Hf2TiC3(010) surface (Immm), 9.0-Å-thick slab
functional: WC
workfunction: 4.1 eV

ordered Sn0.25Ge0.75O2 (Immm)
functional: DFT (PBEsol)
formation energy: -1.7 eV atom⁻¹

Pd (Fm-3m)
functional: MEAM (force field)
average volume per atom: 15 Å^3/atom
expt.: volume = 14.71 Å³/atom (diffraction)

rock-salt SiC(001) surface (Fm-3m), 8.1-Å-thick slab
functional: DFT-LDA
electronic density of states near the Fermi level (within about 0.2 eV): 0.282 states/eV per atom

Mg3ZnS3O (Amm2), point defect V_Mg^0 (next to 2 O), supercell size: 32 atoms, reference: pure elements
functional: DFT (PBEsol)
energy of formation: 5.2 eV

HfO2 (Pca21), (100) surface, 10.5 Å film
functional: PW91
remark: doubtful: the cells may differ in a second way, such as a distortion that only some of them made, so their differences needn't come from the stated change
surface energy per unit area: 1.3 J m⁻²

CoAg (P6_3/mmc)
functional: EAM (force field)
lowest zone-center optical phonon frequency (negative if imaginary): 61.13 cm-1

Ga12Te9SeS2 (P31m)
functional: HSE06+D3(BJ)-ATM
remark: doubtful: it includes the strain energy of another functional's geometry
enthalpy of mixing ΔH_mix from the P3m1 end members Ga4Te3Se and Ga4Te3S: -1.007 meV atom⁻¹

ordered HgSe0.5Te0.5(11-20) surface (P3m1), 4.5-Å-thick slab
functional: DFT (PBEsol)
E_vac − E_VBM: 5.3 eV

GeC7 (P-43m), point defect Si_Ge, 1 out of 8
functional: HSE06@PBE
computed widest gap in the density of states around EF: 3.507 eV
computed highest occupied to lowest unoccupied eigenvalue gap: 3.507 eV

zinc-blende InN(110) surface, 3.6-Å-thick slab
functional: revTPSS
E_vac − E_VBM: 5.4 eV

MgSiO3 (C2/m), (001) surface, 11.1 Å film
functional: DFT (PBE)
E_vac − E_VBM: 6.1 eV